First-principles data

HSE06 gives the (0 1 0) surface of monoclinic YInSe3 [P2_1/m] (6.2 Å film) a calculated VBM–CBM gap of 2.36 eV. PBEsol predicts that a substitutional Au impurity at the Pt site in rhombohedral Pt2PdSi4 [R-3m] (1 in 8) has a substitution energy of 1.71 eV. PBEsol+SOC predicts that the (1 1 0) surface of tetragonal IrNiCu2 [P4mm] (3.7 Å film) has an electronic DOS in a window of about ±0.2 eV centered on the Fermi energy of 1.238 states/eV per atom, a maximum atom-resolved spin moment of 0.549 Bohr magnetons and a largest single-atom μ_orb (magnitude) of 0.080 Bohr magnetons. HISS predicts that the (1 0 0) surface of orthorhombic RbCuO2 [Cmcm] (7.3 Å film) has a calculated lowest direct band-gap energy E_dir of 3.458 eV. LDA gives the (11-20) surface of trigonal MnFe2Ni [P3m1] (7.3 Å film) a magnetic moment per atom of 2.40 μB/atom. LDA gives the (1 1 0) surface of tetragonal Nb2IrPd [P4/mmm] (6.0 Å film) an electronic DOS in a window of about ±0.2 eV centered on the Fermi energy of 0.893 states/eV per atom. r²SCAN gives a substitutional Ag dopant in epsilon-iron (1 in 36) a substitution energy of -16.22 eV. PBEsol+DMFT gives neutral Pd on the Mg site in tetragonal MgFe2Pd9 [P4/mmm] (48-atom cell) a max. long-lived d moment (PM state) of 3.006 Bohr magnetons and a largest instantaneous d-shell magnetic moment of 3.112 Bohr magnetons. HSE06 predicts that a (101) film of Lu2BiO2 (about 7 Å thick (on the ordered crystal's own axes)) has an electronic DOS in a window of about ±0.2 eV centered on the Fermi energy of 0.182 states/eV per atom. r²SCAN predicts that B11 TiAg has a unit-cell edge length a of 2.899 Å and a c of 8.158 Å. Experiment gives it a = 2.903 Å. r²SCAN predicts that monoclinic ordered YSc1.5Al0.5N3 [C2] has a unit-cell edge length a of 5.632 Å, a cell length b of 9.747 Å and a c of 5.605 Å. SCAN gives the neutral Pb vacancy (site 1 of 4) in monoclinic Pb4Sn3S6Se [Cm] (42-atom cell, from the pure elements) (remark: doubtful: it includes the strain energy of another functional's geometry) a formation energy E_f of 1.35 eV. r²SCAN predicts that neutral Pd on the Mn site in tetragonal MnPd5Bi [P4/mmm] (28-atom cell) has an electronic DOS in a window of about ±0.4 eV centered on the Fermi energy of 0.536 states/eV per atom, a spin polarization near the Fermi level of 2.35 %, a total spin moment m_s of the cell of 14.05 Bohr magnetons and a maximum atom-resolved spin moment of 4.176 Bohr magnetons. r²SCAN predicts that the (0 0 1) surface of monoclinic Mg4CuGa [C2/c] (4.8 Å film) has an electronic DOS in a window of about ±0.2 eV centered on the Fermi energy of 0.398 states/eV per atom. LDA+U gives cubic manganese hexafluorotitanate [Fm-3m] a maximum atom-resolved spin moment of 4.636 Bohr magnetons. HSE06 gives the (11-20) surface of rhombohedral calcium hafnate [R-3] (8.3 Å film) a calculated VBM–CBM gap of 5.28 eV. PET-MAD-S 1.6 (machine-learned potential) predicts that the neutral Hf vacancy (next to 2 B and 3 N) in orthorhombic Hf4BN2 [Cmcm] (42-atom cell, from the pure elements) has a formation energy E_f of 2.94 eV. HSE12+SOC predicts that a (100) film of AgAlO2 (about 11 Å thick, with Au for the outermost Ag) has a conduction band minimum below the vacuum level of 3.68 eV. PBEsol predicts that a film, in (110) orientation, of TiMo2 (about 11 Å thick, with Nb for the outermost Ti) (remark: doubtful) has an electronic DOS in a window of about ±0.2 eV centered on the Fermi energy of 0.793 states/eV per atom. r²SCAN gives the (11-20) surface of trigonal MgZn2P2 [P-3m1] (7.8 Å film) a γ_surf of 0.86 J/m². SCAN+rVV10 predicts that Cs3RbPt2Bi4 [Amm2] has a calculated VBM–CBM gap of 0.50 eV. PBEsol predicts that neutral Ca on the Pd site (site 2 of 4) in tetragonal Ca2MnPd9 [P4/mmm] (24-atom cell, from the pure elements) has a formation energy E_f of -0.31 eV. HISS predicts that the (1 0 0) surface of tetragonal FeCoHfSi2 [I-4m2] (7.5 Å film) has an E_vac − E_F of 4.70 eV. r²SCAN predicts that the (11-20) surface of rhombohedral iridium trioxide [R-3c] (4.8 Å film) has an E_vac − E_F of 7.01 eV. r²SCAN predicts that a substitutional Au impurity at the Pt site (site 1 of 2) in rhombohedral Pt4Cu3 [R3] (1 in 16) has a substitution energy of 0.34 eV. OFR2 predicts that Sc8PTe3S3 [R-3m] has an electronic DOS in a window of about ±0.4 eV centered on the Fermi energy of 0.517 states/eV per atom. rSCAN gives trigonal CaMgS2O8 [P-3m1] (remark: doubtful: it includes the strain energy of another functional's geometry) an enthalpy of formation of -2.22 eV atom⁻¹. N12 predicts that a substitutional Zn impurity at the Cd site (site 3 of 3) in triclinic PbCdS2 [P1] (1 in 6) (remark: doubtful: it includes the strain energy of another functional's geometry) has a substitution energy of 0.18 eV. PBEsol gives the (1 0 0) surface of tetragonal KMoPO5Cl [P4/nmm] (12.9 Å film) a γ_surf of 0.37 J/m². r²SCAN gives the neutral Mo vacancy (next to 8 Mo) in tetragonal VMo8 [I4/mmm] (27-atom cell) a mean outward relaxation of the nearest neighbours around the defect of -0.011 Å and a maximum host-atom displacement Δr_max of 0.020 Å. r²SCAN gives a neutral Zr vacancy (next to 4 Cu and 3 P) in Zr2CuP [Amm2] (28-atom cell) an electronic DOS in a window of about ±0.4 eV centered on the Fermi energy of 0.601 states/eV per atom. r2SCAN+D3(BJ)+SOC gives a substitutional Si impurity at the S site (site 3 of 4) in 6R-tantalum disulfide (1 in 16) an electronic DOS in a window of about ±0.4 eV centered on the Fermi energy of 0.512 states/eV per atom.